First-principles data

Mg$_2$CdZnTe$_4$ (Cm) | PBEsol | average volume per atom 32.2 Å3/atom
CrAlCl$_6$ (R$\bar{3}$) | r2SCAN | lowest zone-center optical phonon frequency (negative if imaginary) 122.4 cm⁻¹
Cs$_2$WO$_2$S$_2$ (C2/c), under biaxial strain of -1.5% in the (001) plane | PET-OMat-S (machine-learned potential) | strain energy 0.795 meV atom⁻¹ | mean biaxial stress (tension positive) -0.273 GPa
TaPt$_2$ (Immm), at 3 GPa | HSEsol | lowest zone-center optical phonon frequency (negative if imaginary) 116.6 cm⁻¹
CsNO3 (Pmmn) | HSE06 | calculated smallest direct gap 5.258 eV
Cs$_4$AuCuAs$_2$ (C2/m), uniaxially strained by +1.5% along [100] | HISS | calculated smallest direct gap 1.794 eV
Na2BiH (I4mm) | PET-OMAD-S (machine-learned potential) (remark: without LO-TO splitting) | highest Γ-point phonon frequency 1562 cm⁻¹
Ti$_5$VNiPd (Pmm2), under biaxial strain of +3% in the (100) plane | PET-OMat-S (machine-learned potential) | average volume per atom 15.7 Å3/atom
Pd$_2$AuCu (P4/mmm) | MACE-MPA-0 (machine-learned potential) | VRH shear modulus G 44.85 GPa | Hill-averaged Young's modulus 121.8 GPa | C11 178.6 GPa | C12 107.0 GPa | C13 137.4 GPa | C33 173.3 GPa
Mg$_2$HfTiO$_6$ (R3), uniaxially strained by +0.75% along [0001] | r²SCAN-L | strain energy 0.365 meV atom⁻¹ | uniaxial stress σ (positive in tension) 1.828 GPa
FeNi$_3$Al$_4$ (P4/mmm) | r2SCAN | unit-cell parameter a 2.863 Å | lattice constant c 11.38 Å | D$_{calc}$ 6.048 g cm⁻³ | nearest-neighbor distance averaged over all atoms 2.463 Å
AlSnRbF₆ (P1) | PBEsol | D$_{calc}$ 3.996 g cm⁻³ | nearest-neighbor distance averaged over all atoms 1.971 Å | length of lattice vector b 5.491 Å | lattice constant c 5.546 Å | ⟨d$_{NN}$⟩ (Rb site, 9-fold coordination) 2.949 Å
TaBiV$_2$O$_{10}$ (Amm2), cell parameters taken from TaNbV$_2$O$_{10}$ | DD-PBE0+SOC | calculated smallest direct gap 2.840 eV
HgGaAlSeTe$_3$ (P1) | LAK | calculated smallest direct gap 1.596 eV
TaNbW$_2$ (Fm$\bar{3}$m) | r2SCAN | electronic DOS in a window of about ±0.2 eV centered on the Fermi energy 0.712 states/eV per atom | ⟨v$_F$⟩ 6.830 10⁵ m/s | isotropically averaged Drude plasma energy 8.049 eV | direction-averaged ρλ 6.541 10⁻¹⁶ Ω m²
In$_4$GaAsSb$_4$ (Imm2), under biaxial strain of -2.4% in the (001) plane | r2SCAN | maximum first-shell Sb–neighbour separation r$_{max}$ 2.801 Å | strain along the (001) plane normal 2.419 %
SeO$_2$ (Pmc2$_1$), uniaxially strained by +3% along [010] | DD-r²SCANH | calculated band gap 6.49 eV
Heusler Co$_2$FeIn (Fm$\bar{3}$m) | r2SCAN | D$_{calc}$ 9.134 g cm⁻³ | nearest-neighbor distance averaged over all atoms 2.573 Å | unit-cell parameter a 5.942 Å | ⟨d$_{NN}$⟩ (In site, 8-fold coordination) 2.573 Å; vs observed: a = 5.716 Å (diffraction)
MgZnPbSnS4 (P2/m), +2.4% uniaxial strain along [010] | BEEF-vdW | lowest zone-center optical phonon frequency (negative if imaginary) -71.96 cm⁻¹
CdHg$_2$ZnTe$_4$ (I$\bar{4}$) | PBEsol | bulk elastic modulus 44 GPa
MgCuAl (Imma), at 15 GPa | r2SCAN | maximum first-shell Al–neighbour separation r$_{max}$ 2.492 Å | relative change in volume ΔV/V$_0$ -11.85 %
Mg$_2$PN$_3$ (Cmc2$_1$) | LDA | calculated smallest direct gap 4.626 eV
Sb$_3$S$_2$ (I4/mmm) | HSE06 | electronic DOS in a window of about ±0.2 eV centered on the Fermi energy 0.269 states/eV per atom
CuZr$_3$N$_4$ (I4/mmm) | r²SCAN+D3(BJ)+SOC | heat of formation -1.47 eV per atom
BaSrNb2O6 (Fm-3m), at 5 GPa | PET-OMat-S (machine-learned potential) | average volume per atom 13.6 Å3/atom
TaNb$_3$AsP$_3$ (Pmm2) | OFR2 | calculated band gap 0.00 eV
Ba$_2$Cu$_3$AgO$_4$ (C2/m), uniaxially strained by +2% along [010] | AM05 | calculated band gap 1.46 eV
AgIn$_2$AsS$_2$ (I$\bar{4}$m2) | PBEsol | bulk elastic modulus 60 GPa
ZrPtCoZn (I$\bar{4}$m2) | HSE06 | heat of formation -0.79 eV per atom
Be$_3$HgS$_3$Se (R3m) | BEEF-vdW (remark: doubtful: the gap is so narrow that the bands may be crossed or inverted) | calculated band gap 0.07 eV
BiSO$_3$F (P2$_1$/m) | r2SCAN | average volume per atom 17.4 Å3/atom
Ge$_4$S$_3$Se (P4/mmm) | MACE-MPA-0 (machine-learned potential) | lowest zone-center optical phonon frequency (negative if imaginary) -105.6 cm⁻¹